Simulation summary

formula; symmetry; theory; result; experimental value
S2Se2SnW; No. 8; rVV10; density of states within about 0.2 eV of the Fermi level 0.251 states/eV per atom; -
Nb5Si3; P63/mcm; DFT (PBE); volume 16.3 Å³/atom; Nb5Si3 (I4/mcm): volume = 15.91 Å³/atom (diffraction)